In experiments on ZnMn2O4 (I41/amd), the band gap is 1.7 eV (spinel, p-type). According to HSE, tetragonal ZnMn2O4 (I41/amd, tetragonal) has a calculated minimum vertical gap between the valence and conduction bands of 3.09 eV.
According to HSE, monoclinic Na2ZnSiO4 (Pc, monoclinic) has a calculated minimum vertical gap between the valence and conduction bands of 5.30 eV.
According to HSE, orthorhombic Nb2Pd3Se8 (Pbam, orthorhombic) has a calculated minimum vertical gap between the valence and conduction bands of 1.08 eV.
According to HSE, monoclinic LiCdAlTe3 (Cm, monoclinic) has a calculated minimum vertical gap between the valence and conduction bands of 2.17 eV, a calculated E_gap with SO coupling of 1.98 eV, a theoretical density of 4.63 g/cm^3 and an E_hull (compound itself excluded from the hull) of 20 meV/atom.
According to HSE, monoclinic Cu2SnSe2S (Cc, monoclinic) has a calculated minimum vertical gap between the valence and conduction bands of 0.43 eV, a calculated E_gap with SO coupling of 0.40 eV, a theoretical density of 5.37 g/cm^3 and an E_hull (compound itself excluded from the hull) of 14 meV/atom.
According to HSE, monoclinic Ba2PbTeO6 (C2/m, monoclinic) has a calculated minimum vertical gap between the valence and conduction bands of 4.09 eV, a calculated E_gap with SO coupling of 2.92 eV, a theoretical density of 7.23 g/cm^3 and an E_hull (compound itself excluded from the hull) of -8 meV/atom.
At the HSEsol level, GaAl3Sb4 (P-43m) shows a calculated minimum vertical gap between the valence and conduction bands of 1.29 eV, a calculated E_gap with SO coupling of 0.86 eV, a theoretical density of 4.63 g/cm^3 and an E_hull (compound itself excluded from the hull) of 3 meV/atom.
As measured, GeSe2 (P21/c) has a band gap of 2.5 eV (crystalline). As measured, GeSe2 (amorphous) has an optical gap of 2.2 eV (optical absorption). As measured, GeSe2 (orthorhombic) has a density of 4.345 g/cm³. According to HSE06+D3, cristobalite-like GeSe2 (I-42d, tetragonal) has a calculated minimum vertical gap between the valence and conduction bands of 2.69 eV, a calculated E_gap with SO coupling of 2.10 eV, a theoretical density of 5.00 g/cm^3 and an E_hull (compound itself excluded from the hull) of -36 meV/atom.
At the HSE level, Al4B6O15 (R3) shows a calculated minimum vertical gap between the valence and conduction bands of 8.01 eV.
According to HSE, monoclinic PrTa3O9 (P21/m, monoclinic) (remark: 4f levels left out) has a calculated minimum vertical gap between the valence and conduction bands of 4.92 eV.
According to HSE, CaBiO3 (R3) has a calculated minimum vertical gap between the valence and conduction bands of 3.02 eV.
As measured, PbSe0.5Te0.5 (alloy, Fm-3m) has a band gap of 0.3 eV (300 K, optical gap). At the HSE level, rhombohedral Pb2TeSe (R-3m, rhombohedral) shows a calculated minimum vertical gap between the valence and conduction bands of 1.00 eV.